Calculated properties

Task: estimate the DFT (r2SCAN) result for tetragonal Sc2Hf5ZrN8 (I4/mmm) ((110) plane strained biaxially by -1%).
Answer: volume 11 Å3/atom

Q: What does rVV10 give for triclinic C4H6N4O3S2 (P-1) (P = 6 GPa)?
A: The volume is 9 Å3/atom.
Experiment gives C4H6N4O3S2 (P-1) at ambient pressure a volume of 10.81 Å³/atom (100 K, diffraction).

Q: What does optB88-vdW give for CrCo3S4 (P-43m) (+2% biaxial strain in the (001) plane)?
A: The volume is 17 Å3/atom.

Q: What does hybrid DFT (HSE06) give for trigonal RbKPb2Sb2 (P3m1)?
A: The volume is 40 Å3/atom.

Task: estimate the DFT (PBEsol) result for orthorhombic Pb2HfZrF12 (C222).
Answer: volume 14 Å3/atom

Q: What does r2SCAN+rVV10 give for rhombohedral BaPtGe2 (R-3m)?
A: The volume is 23 Å3/atom.

Q: What does r2SCAN+D3(BJ) give for triclinic Sn2S3Se (P-1) ((001) plane strained biaxially by -1.2%)?
A: The volume is 24 Å3/atom.

Task: estimate the DFT (PBEsol) result for triclinic InGaB2P4 (P1).
Answer: volume 16 Å3/atom